rev-vdW-DF2 gives HfTiSSe3 (Pm) (+4.5% shear strain between [010] and [100]) a computed band gap of 0.00 eV.
Experimentally, unstrained SrSnO3 (orthorhombic perovskite, Pnma) has a band gap of 4.27 eV (indirect). GLLB-SC gives cubic strontium stannate (+1.5% isotropic strain within the (111) plane) a computed band gap of 3.30 eV.
B3LYP predicts that As4Te5 (P21/m) (under an applied pressure of 1.5 GPa) has a computed band gap of 1.51 eV.
HSE06 gives Mg2Hg2STe3 (P3m1) a computed band gap of 0.39 eV.
Experimentally, C8H22N2O20 (P-1) at ambient pressure has an optical gap of 4.01 eV. HSE06+D3(BJ) predicts that C8H22N2O20 (P-1) (under an applied pressure of 4.5 GPa) has a computed band gap of 4.72 eV.
HSE06 gives B4NPAs2 (P-4m2) a computed band gap of 1.22 eV.
HSE06 gives Pb7Bi2 (P-31m) (-2.4% biaxial (0001) strain at constant perpendicular cell length) a computed band gap of 0.00 eV.
AM05 gives FeRu4In5 (P4/mmm) (under an applied pressure of 7.5 GPa) a computed band gap of 0.00 eV.
r2SCAN+D3(BJ) gives C7H5Br2NO2 (P-1) (-1% uniaxial strain along [010]) a computed band gap of 2.89 eV.
HSE06 predicts that AuPd3 (Cmmm) (under an applied pressure of 4.5 GPa) has a computed band gap of 0.00 eV.
r2SCANh gives WSe2F2 (Cmcm) a computed band gap of 1.47 eV.
PBEsol+D3(BJ)-ATM predicts that Na2SnS2Te (Imm2) (fixed Ag2SnS2Te cell) has a computed band gap of 1.44 eV.